Computed values

HSEsol predicts that monoclinic Cs12Hg11Sb12Se36Sr in Cm, monoclinic has a ΔEf of -0.65 eV atom⁻¹. DFT (r2SCAN) gives rhombohedral SbTi8 in R-3, rhombohedral an average energy of a set of vacancies of 1.72 eV. DFT (r2SCAN) predicts that Zr12V12BC17 in C2/m (no spin) has a volumetric mass density of 6.08 g/cc, an atomisation energy per atom of 6.98 eV atom⁻¹ and a density of states at the Fermi level of 0.364 per eV per atom. DFT-LDA gives the (10-2) surface of HfTe3 in P21/m a workfunction of 4.98 eV. DFT (r2SCAN) gives NbZn in Fd-3m a ΔEf of -0.07 eV atom⁻¹. hybrid DFT (HSE06) gives monoclinic FeO (iron monoxide) in C2/m, monoclinic a largest local moment of 3.39 μ_B, a μ_0M_s of 0.00 T and an energy change from FM to the most stable non-FM ordering of -54 meV per magnetic atom. Experiment gives FeO (Fm-3m) an ordered moment of 4.03 μB (for Fe, for the composition Fe₀.₉₉O, at 8 K, by neutron diffraction, on a powder). DFT (r2SCAN) gives interstitial O in HfGa2 in I41/amd a binding energy for single-O insertion of 2.32 eV, a lattice volume expansion due to a single oxygen interstitial of 13.9 Å³ and a change in total magnetization of the cell upon insertion of one O atom of 0.00 μ_B. DFT (PBEsol) predicts that orthorhombic C3MoTi3 in Cmcm, orthorhombic has a net magnetic moment μ of 0.00 μ_B/atom. r2SCAN+rVV10 gives hexagonal SSe3Ti3 in P6_3/m, hexagonal a cell volume per atom of 20.4 Å³/atom. DFT (r2SCAN) predicts that triclinic C16Lu7Nb8Ti in P-1, triclinic has a K0 of 223 GPa. DFT (r2SCAN) predicts that tetragonal Ag2BeGeSe4 (1 0 1) in I-4, tetragonal has a surface formation energy of 0.36 J m⁻². DFT (r2SCAN) predicts that SrCaSi in Pnma (remark: no self-trapped carrier was found) has an energy gain on self-trapping of an excess electron of 0.00 eV and an EST (electron localised on a metal or metalloid) of 0.00 eV. DFT (r2SCAN) gives monoclinic B6F2O11Sr3 (1 0 -3) in P2_1, monoclinic a surface formation energy of 0.79 J m⁻². r2SCAN, Reuss's bound at 300 K gives wolframite-type scandium orthotantalate a bulk modulus (Reuss bound) at 300 K calculated with r²SCAN of 186.1 GPa. DFT (r2SCAN) gives interstitial Ca in YCo(CN)6 in P63/mmc a binding energy for single-Ca insertion of 1.65 eV, a single-Ca insertion potential of 0.83 V, a lattice volume expansion due to a single calcium interstitial of -19.3 Å³ and a change in total magnetization of the cell upon insertion of one Ca atom of 0.00 μ_B. DFT (r2SCAN) predicts that tetragonal Al2BiS4 (1 0 0) in P4/nnc, tetragonal has an ionisation energy of 6.59 eV. DFT (r2SCAN) gives TiNbIr2 in P4/mmm a volumetric mass density of 14.19 g/cc, an energy relative to the most stable decomposition products of -9 meV per atom, an atomisation energy per atom of 7.14 eV atom⁻¹ and a density of states at the Fermi level of 0.30 per eV per atom. hybrid DFT (HSE06) predicts that tetragonal Ba2InNaO4 in P4/mmm, tetragonal has a calculated band gap Eg of 1.47 eV. r2SCAN+rVV10 gives a neutral In vacancy in In2TeS4 in I4/m (In-rich) an E_form of 3.91 eV. DFT (r2SCAN) gives orthorhombic CNb3 (1 0 0) in Pmmn, orthorhombic a surface formation energy of 2.48 J m⁻². r2SCAN+U+rVV10 predicts that monoclinic La4O8Pt (2 0 1) in C2/m, monoclinic has a surface formation energy of 0.96 J m⁻². DFT (r2SCAN) predicts that tetragonal B2Co2La in I4/mmm, tetragonal has a K0 of 144 GPa. DFT (r2SCAN) predicts that chalcopyrite CGSe has a volumetric mass density of 5.54 g/cc, an energy relative to the most stable decomposition products of -42 meV per atom and an atomisation energy per atom of 3.52 eV atom⁻¹. In experiments on CuGaSe2 (I-42d), the density is 5.56 g/cm³ (chalcopyrite) and the cohesive energy is 3.456 eV per atom (heat of atomization). DFT (r2SCAN) predicts that the (100) surface of Ag2MgSiO4 in I-4 has an ionisation energy of 6.16 eV. DFT (r2SCAN) predicts that orthorhombic Ge2LuNi (1 0 5) in Immm, orthorhombic (remark: on (105), S next to Lu, H to Lu and Ni) has a ΔE‡_diss(H2S*, r²SCAN) of 0.19 eV and a r2SCAN saddle-point energy for H2S dissociation of -0.515 eV. r2SCAN+rVV10 predicts that Cr8Ru in I4/mmm has a cell volume per atom of 12.8 Å³/atom. DFT (r2SCAN) gives tetragonal CdGe2Pt7 (1 1 4) in I4/mmm, tetragonal a surface formation energy of 1.38 J m⁻². r2SCAN+rVV10 predicts that hexagonal As7Ni12Y2 (12-31) in P-6, hexagonal (no spin) has a surface formation energy of 1.46 J m⁻². DFT (r2SCAN) gives monoclinic Ba8Mn8O21 in Pm, monoclinic a net magnetic moment μ of 0.00 μ_B/atom. DFT (r2SCAN) gives MoCrP2 in P63/mmc a net magnetic moment μ of 0.00 μ_B/atom. DFT (r2SCAN) predicts that orthorhombic Rh2Sr2Zn in Immm, orthorhombic has a K0 of 67 GPa. DFT (r2SCAN) gives Ti3Te4 in C2/m a K0 of 53 GPa.